Within PBE, AsTaO4 in Cmmm (started as P-1) is found to have a volume of 12 Å³/atom.
WMo3S6Se2 in Cm (at 3 GPa) was studied in PBE+D3(BJ), where its volume equals 17 Å³/atom.
GaInBN3 in P3m1 was studied in PBE, where its volume equals 11 Å³/atom.
zirconium tetrachloride in P2/c (at 8 GPa) was studied in LDA, where its volume equals 20 Å³/atom. In the lab, ZrCl4 (P2/c) at ambient pressure shows a volume of 27.82 Å³/atom (diffraction).
Within EAM (force field), Ni3Al4 in C2/m (+2.4% biaxial strain in the (100) plane) is found to have a volume of 14 Å³/atom.
GaInAsSb in C2/m was studied in PBEsol, where its volume equals 22 Å³/atom.
Pb2CO2 in I-4m2 was studied in PBE+D3(BJ), where its volume equals 16 Å³/atom.
LiHfZr2 in Pmm2 (at 6 GPa) was studied in PET-OMat-S (machine-learned potential), where its volume equals 20 Å³/atom.
ordered Na0.5Li2.5Bi in P3m1 was studied in PET-OMat-S+D3(BJ) (machine-learned potential), where its volume equals 21 Å³/atom.
Within PBE, La2PtAuAl6 in Cm (at 1 GPa) is found to have a volume of 21 Å³/atom.
Within PBEsol, cubic perovskite barium titanate (-3% biaxial strain in the (110) plane) is found to have a volume of 12 Å³/atom. In experiments on unstrained BaTiO3 (Pm-3m), the volume is 12.86 Å³/atom (diffraction).
L11 PtCu (+1% uniaxial strain along [0001]) was studied in MEAM (force field), where its volume equals 14 Å³/atom.
Ge3SSeTe in Imm2 was studied in PET-OMat-S (machine-learned potential), where its volume equals 25 Å³/atom.
Within AM05, YScAlN3 in P3m1 is found to have a volume of 11 Å³/atom.
Within PET-OMat-S (machine-learned potential), orthorhombic copper germanium selenide is found to have a volume of 22 Å³/atom. Measurements on Cu2GeSe3 (Cc) find a volume of 21.48 Å³/atom (293 K, diffraction).
Within MACE-MPA-0 (machine-learned potential), lutetium in P6_3/mmc is found to have a volume of 29 Å³/atom. Experimentally, it has a volume of 29.50 Å³/atom (diffraction).
Within PBEsol, Cs2CuO2 in I4/mmm is found to have a volume of 25 Å³/atom. Experiment gives it a volume of 23.03 Å³/atom (diffraction).
RbPbI2Br in P4/mmm (at 2 GPa) was studied in PBEsol, where its volume equals 42 Å³/atom.
Within PBEsol, B20 manganese monosilicide (-2.4% biaxial strain in the (001) plane) is found to have a volume of 11 Å³/atom. When unstrained MnSi (P213) is measured, the volume is 11.84 Å³/atom (diffraction).
LiMnF3 in R-3 was studied in PBE (remark: not the ground state), where its volume equals 12 Å³/atom.
Within PBE, NiSb3 in Im-3 is found to have a volume of 25 Å³/atom.
Pt7Ni in P2/m (+1% biaxial strain in the (001) plane) was studied in PBEsol, where its volume equals 15 Å³/atom.
4H-silicon carbide in P6_3mc was studied in MS2, where its volume equals 10 Å³/atom. Experiment gives SiC (R3m) a volume of 10.36 Å³/atom (diffraction).
Pb7C3Ge4 in R3m was studied in PBE, where its volume equals 27 Å³/atom.
Ba2Zr2Pt3O8 in I4/mmm was studied in PBEsol, where its volume equals 15 Å³/atom.
Within PBEsol, TaNb4N5 in P-6m2 is found to have a volume of 11 Å³/atom.
SrBaHf2O6 in P4/mmm (-0.5% uniaxial strain along [110]) was studied in PET-OMAD-S (machine-learned potential), where its volume equals 14 Å³/atom.
Mn2SbPb in P-6m2 (+1% biaxial strain in the (0001) plane) was studied in PBE, where its volume equals 22 Å³/atom.
Within r2SCAN, Mg3SeTe2 in C222 is found to have a volume of 28 Å³/atom.
Within MACE-MPA-0 (machine-learned potential), TaNbSi4 in P2 is found to have a volume of 15 Å³/atom.
InAl3P2As2 in P3m1 was studied in PET-OMAD-S (machine-learned potential), where its volume equals 23 Å³/atom.
Within PBE, HfZrO4 in P-4m2 is found to have a volume of 11 Å³/atom.